DFT-r2SCAN run on Be₂NiPdO₆ (R3) finished: electron band mass = 1.92 m_0
HSE06+D3 run on ZrPtS₄ (P2/c) finished: density ρ = 5.324 g/cm³, average nearest-neighbor distance = 2.417 Å
DFT-HSE06 run on NaBrF2 (R-3m), -2.4% biaxial strain in the (0001) plane finished: lattice parameter along the a axis = 3.697 Å, lattice parameter c = 18.09 Å, density ρ = 3.278 g/cm³, average nearest-neighbor distance = 2.076 Å, shortest Na nearest-neighbour distance = 2.374 Å, longest Na–X distance (X = first-shell neighbor) = 2.374 Å
MACE-MPA-0 (machine-learned potential) run on CdPt4Zn3 (I4/mmm) finished: atomic volume = 15 Å³/atom
DFT-PBEsol run on thoreaulite (Ta₂SnO₆), -4.5% equibiaxial strain in (010) finished: atomic volume = 12 Å³/atom [observed: unstrained Ta2SnO6 (Cc): volume 12.85 Å³/atom (diffraction)]
DFT-PBEsol run on Zr₄TaN₄ (I4/m) finished: atomic volume = 13 Å³/atom
TASK run on Hg5Se4Te (Immm) finished: calculated band-gap energy = 0.0 eV
rev-vdW-DF2 run on Ge₃SiC₄ (P-6m2), uniaxially strained by +1% along [11-20] finished: directionally averaged hole effective mass (harmonic mean) = 0.595 m_0, E_strained − E_unstrained = 1.878 meV per atom, σ (uniaxial, tension positive) = 3.995 GPa
DFT-PBEsol run on Fe₁₄AlSn (Cmmm) finished: longitudinal sound velocity v_l (polycrystalline) = 5.870 km/s, polycrystalline shear wave velocity = 3.177 km/s, Debye temperature derived from elastic moduli = 466.6 K
DFT-r2SCAN run on IrAl₈ (I4/mmm), external pressure of 20 GPa finished: volume strain ε_V = -11.98 %
HSE06+D3(BJ) run on stibnite Sb2S3 (Pnma) finished: strong optical absorption onset E_onset at 10 μm⁻¹ = 2.148 eV, spectral reflectance at 589 nm = 44.83 %, 589 nm refractive index = 5.034, optical extinction coefficient at a wavelength of 589 nm = 0.302, 193 nm refractive index = 1.064, optical extinction coefficient at a wavelength of 193 nm = 2.177 [observed: refractive index 4.46 (stibnite, at 589.3 nm, 293 K)]
DFT (LDA) run on cubic perovskite rubidium calcium hydride, +2.4% equibiaxial strain in (001) (remark: doubtful) finished: electron band mass = 0.49 m_0
DFT-PBEsol run on IrSn (P21/c) (remark: doubtful: the average over energy may be far from the value at the Fermi level itself, and can even change the other way) finished: DOS near E_F (about ±0.4 eV) = 0.257 states/eV per atom
DFT-r2SCAN run on CsTlRuBr6 (P4/nmm) finished: atomic volume = 32 Å³/atom
r²SCAN+rVV10 run on niobium subnitride (I4₁/amd) finished: DOS near E_F (about ±0.2 eV) = 0.442 states/eV per atom
AM05 run on Rb₂NbCl₆ (Fm-3m), fixed Rb₂NbBr₆ cell finished: DOS near E_F (about ±0.2 eV) = 1.406 states/eV per atom, polycrystalline shear modulus in the Voigt-Reuss-Hill approximation = 2.73 GPa, Hill-averaged Young's modulus = 6.62 GPa, C11 = 7.52 GPa, C12 = 1.98 GPa, C44 = 2.71 GPa
DFT-r2SCAN run on W₂GaC (R3m) finished: DOS near E_F (about ±0.2 eV) = 0.596 states/eV per atom, mean carrier speed at the Fermi energy = 4.432 10⁵ m/s, polycrystalline shear modulus in the Voigt-Reuss-Hill approximation = 80.83 GPa, Hill-averaged Young's modulus = 214.5 GPa, C11 = 290.5 GPa, C12 = 103.8 GPa
DFT-r2SCAN run on LiZrIrSn (P42/mmc) finished: atomic volume = 17 Å³/atom
HSE03 run on FeCoPd₄Ni₁₀ (C2/m), uniaxially strained by +1% along [010] finished: calculated band-gap energy = 0.0 eV
DFT-PBEsol run on tantalum disilicide (Pnma), fixed MoSi₂ cell finished: spectral reflectance at 589 nm = 38.37 %, 589 nm refractive index = 3.516, optical extinction coefficient at a wavelength of 589 nm = 1.557, 193 nm refractive index = 2.312, optical extinction coefficient at a wavelength of 193 nm = 3.532 [observed: unstrained TaSi2 (P6222): refractive index 3.607]
DFT-r2SCAN run on Zr2CoRuSi2 (C2/m) finished: bulk modulus B_0 = 190 GPa
DFT-r2SCAN run on EuMg5 (P6/mmm) (remark: without LO-TO splitting) finished: top zone-centre optical mode = 301 cm⁻¹
DFT-PBEsol run on YRu2Hg3 (P6/mmm), on the lattice of YRu2Zn3 finished: bulk modulus B_0 = 348 GPa
DFT-r2SCAN run on BaSrCu₃O₅ (C2/m), C2/m-type order, 100% pairs of dissimilar atoms finished: DOS near E_F (about ±0.4 eV) = 0.257 states/eV per atom, configurational energy (Amm2 ordering taken as zero) = 1.052 meV per atom
PET-OMat-S (machine-learned potential) run on Sn₂Pb₂HgS₅ (Cm) finished: E_f = -0.4 eV per atom
PBEsol+DMFT run on Fe₃Co₃Ni₂ (P4mm) finished: largest lasting magnetic moment of any d shell in the paramagnetic regime = 2.365 Bohr magnetons, max. d-shell μ_inst = 2.645 Bohr magnetons
DFT (LDA) run on Xe (Im-3m) finished: strong optical absorption onset E_onset at 10 μm⁻¹ = 6.719 eV, spectral reflectance at 589 nm = 7.491 %, 589 nm refractive index = 1.754, optical extinction coefficient at a wavelength of 589 nm = 0.000, 193 nm refractive index = 2.255, optical extinction coefficient at a wavelength of 193 nm = 0.115 [observed: Xe (solid, Fm-3m): refractive index 1.49 (at 488 nm, 60 K)]
revTPSS run on Sn₂Ta₂O₇ (C2/m), (001) plane strained biaxially by +3%, remaining dimensions unchanged finished: calculated band-gap energy = 2.1 eV
DFT (LDA) run on potassium cyanide (R3m) finished: E_f = -0.3 eV per atom [observed: KCN (Fm-3m): formation enthalpy -113 kJ/mol (298 K)]
DFT-PBEsol run on NaBrF₆ (R-3m) (remark: doubtful: the cell is unstable against strain in DFT) finished: C11 = 0.10 GPa, C12 = 38.48 GPa, C13 = 18.45 GPa, C33 = 47.95 GPa, C44 = 6.20 GPa
DFT-HSE06 run on Ag₃InAl₂Se₆ (I2₁2₁2₁) finished: calculated direct band gap = 1.772 eV, configurational energy (I-4 ordering taken as zero) = 0.830 meV per atom
DFT-PBEsol run on BaCuZn₂ (Cmcm), uniaxially strained by +1.5% along [100] finished: DOS near E_F (about ±0.2 eV) = 0.515 states/eV per atom, E_strained − E_unstrained = 0.924 meV per atom, σ (uniaxial, tension positive) = 0.751 GPa